When Co1 S1 Sb1(001) (space group P2$_{1}$3) (5.8 Å film) is calculated with LAK, the conduction band minimum below the vacuum level is 4.4 eV.

We ran rev-vdW-DF2 on a neutral vacancy on the Ru sublattice (next to 4 Nb and 8 Ru) in ordered Ta$_{0.5}$Nb$_{0.5}$Ru$_{3}$ (space group P4/mmm) (32-atom cell) and found that its DOS within ~0.4 eV of E$_{F}$ is 1.063 states/eV per atom.

We ran LDA on a nanosheet of Hf1 S1 Se1 and found that its conduction band minimum below the vacuum level is 5.4 eV.

We ran PBEsol on Ge at the Ga position in a sheet of ordered In$_{0.5}$Ga$_{0.5}$Te (11.1% Ge) and found that its theoretical maximum bandgap in the neighbourhood of the Fermi energy is 0.600 eV and its theoretical HOMO-LUMO energy gap ΔE$_{HL}$ is 0.000 eV.

When ordered Ti$_{0.5}$Zr$_{0.5}$O$_{2}$ (space group P4/nbm) is calculated with MACE-MPA-0 (machine-learned potential), the ΔE$_{f}$ is -3.3 eV atom⁻¹. In experiments on ZrTiO4 (orthorhombic alpha-PbO2 type, disordered, Pbcn), the formation enthalpy is -2015 kJ/mol (powder, 298 K, oxide-melt solution calorimetry with tabulated oxide enthalpies).

We ran rSCAN on Nb1 O8 Ti2 W1 (space group Cm) and found that its DOS within ~0.4 eV of E$_{F}$ is 0.152 states/eV per atom.

When a neutral vacancy on the Si sublattice (site 2 of 3) in O2 Si1 (space group C2) (24-atom cell) is calculated with PBE, the mean outward relaxation of the nearest neighbours around the defect is 0.440 angstrom and the greatest distance moved by any host atom is 1.456 angstrom.

We ran r²SCAN+rVV10 on a neutral Mo vacancy in NbMoSe3Te (space group P3m1) (24-atom cell, from the pure elements) (remark: doubtful: it includes the strain energy of another functional's geometry) and found that its formation enthalpy is 5.3 eV.

When Ca1 Cd2 P2 (space group P$\bar{3}$m1) is calculated with r2SCAN, the cell length a is 4.291 angstrom and the c-axis length is 7.047 angstrom. In the lab, it shows a = 4.277, c = 7.031 Å (diffraction).

When C1 Ge2 Si1(11$\bar{2}$0) (space group P3m1) (7.1 Å film) is calculated with r2SCAN, the surface energy σ is 0.8 J m⁻².

When Co1 Cu1 Ni1 Pd1 (space group Pmm2) is calculated with PBE, the DOS within ~0.4 eV of E$_{F}$ is 1.086 states/eV per atom, the spin polarization near E$_{F}$ is -58.73 %, the maximum atom-resolved spin moment is 1.841 μ_B and the alloy formation enthalpy from the Pmm2 parent compounds CoNiCu$_{2}$ and CoNiPd$_{2}$ is -22.97 meV/atom.

We ran PBEsol on Al1 Ga1 N3 Sc1(110) (space group I4mm) (4.3 Å film) and found that its surface energy σ is 1.1 J m⁻².

When Ge at the Al position in ordered ScIn$_{0.5}$Al$_{0.5}$O$_{3}$ (space group R3) (1 in 4) is calculated with PBE (remark: doubtful: it includes the strain energy of another functional's geometry), the ΔE$_{sub}$ is 5.3 eV.

We ran revPBE on Cd1 Mg1 Te3 Zn1(10$\bar{1}$0) (space group P6$_{3}$mc) (7.7 Å film) (remark: doubtful: it includes the strain energy of another functional's geometry) and found that its surface energy σ is 0.2 J m⁻².

We ran PBEsol on a neutral vacancy on the Cd sublattice in a sheet of Cd1 Cl2 (36-atom cell) and found that its net spin magnetization integrated over the cell is 2 μ_B and its maximum atom-resolved spin moment is 0.151 μ_B.

We ran LDA on Rb2PdBiAs (space group Amm2) and found that its ΔE$_{f}$ is -0.5 eV atom⁻¹.

When Na2 Te1(010) (space group Pnma) (9.6 Å film) is calculated with PBE0@PBE, the IP is 5.1 eV.

When Ba1 Cd1 F1 Sb1(100) (space group P4/nmm) (9.3 Å film) is calculated with HSE06@PBE, the IP is 3.5 eV.

We ran r2SCAN on Al3 As2 P1 (space group P3m1) and found that its cell length a is 3.966 angstrom and its c-axis length is 9.711 angstrom.

When Se at the Br position (site 3 of 3) in monoclinic K$_{2}$SnBr$_{6}$ (8.33% Se) is calculated with HSE06@PBE (remark: doubtful: the cells may differ in a second way, such as a distortion that only some of them made, so their differences needn't come from the stated change), the theoretical maximum bandgap in the neighbourhood of the Fermi energy is 2.116 eV and the theoretical HOMO-LUMO energy gap ΔE$_{HL}$ is 1.488 eV.

We ran PET-MAD-S 1.6 (machine-learned potential) on C2 Nb1 Si1 (space group P6$_{3}$mc) and found that its ΔE$_{f}$ is 0.0 eV atom⁻¹.

We ran PBE on Hf4 O12 Sn1 Zr1 (space group I222) (remark: doubtful: it includes the strain energy of another functional's geometry) and found that its alloy formation enthalpy from the C222 parent compounds ZrHf$_{2}$O$_{6}$ and SnHf$_{2}$O$_{6}$ is -0.096 meV/atom.

We ran PBEsol on Se1 Zn1(110) (11.9 Å film) and found that its IP is 5.7 eV. In experiments on it, the ionisation energy is 6.82 eV ((110) face).

We ran HSE06@PBE on Hf1 O8 Sn3 (space group C2/m) and found that its theoretical maximum bandgap in the neighbourhood of the Fermi energy is 3.708 eV and its theoretical HOMO-LUMO energy gap ΔE$_{HL}$ is 3.708 eV.

When ordered In$_{0.5}$Al$_{0.5}$P$_{0.5}$As$_{0.5}$(11$\bar{2}$0) (space group R3m) (6.2 Å film) is calculated with PBEsol (remark: doubtful: it includes the strain energy of another functional's geometry), the surface energy σ is 0.7 J m⁻².

When a neutral vacancy on the S sublattice (next to 4 Mg and 2 Zn) in ordered Mg$_{0.6}$Zn$_{0.4}$S (space group I4/mmm) (50-atom cell) is calculated with PBEsol, the mean outward relaxation of the nearest neighbours around the defect is 0.114 angstrom and the greatest distance moved by any host atom is 0.120 angstrom.

We ran PBE on a slab model of the (11$\bar{2}$0) surface of Bi1 Lu1 Sb1 Sc1 (about 9 Å thick, with As for the outermost Bi) and found that its IP is 4.1 eV.

When a nanosheet of Pt1 S2 Te2 Zr1 (space group Pm) (1 layer) is calculated with LDA, the DOS within ~0.2 eV of E$_{F}$ is 0.344 states/eV per atom.

We ran r2SCAN on S2 Sc1 Tl1(11$\bar{2}$0) (space group P6$_{3}$/mmc) (3.8 Å film) and found that its conduction band minimum below the vacuum level is 3.1 eV.

We ran PBE on ordered W$_{0.375}$Mo$_{0.625}$N (space group P3m1) and found that its DOS within ~0.4 eV of E$_{F}$ is 0.387 states/eV per atom.

When O4 Ta1 W1 (space group Cmmm) is calculated with r2SCAN, the DOS within ~0.4 eV of E$_{F}$ is 0.402 states/eV per atom.

We ran PBE on a neutral vacancy on the Sn sublattice in Pb2 Se3 Sn1 (space group P$\bar{3}$m1) (24-atom cell, from the pure elements) (remark: doubtful: it includes the strain energy of another functional's geometry) and found that its formation enthalpy is 1.1 eV.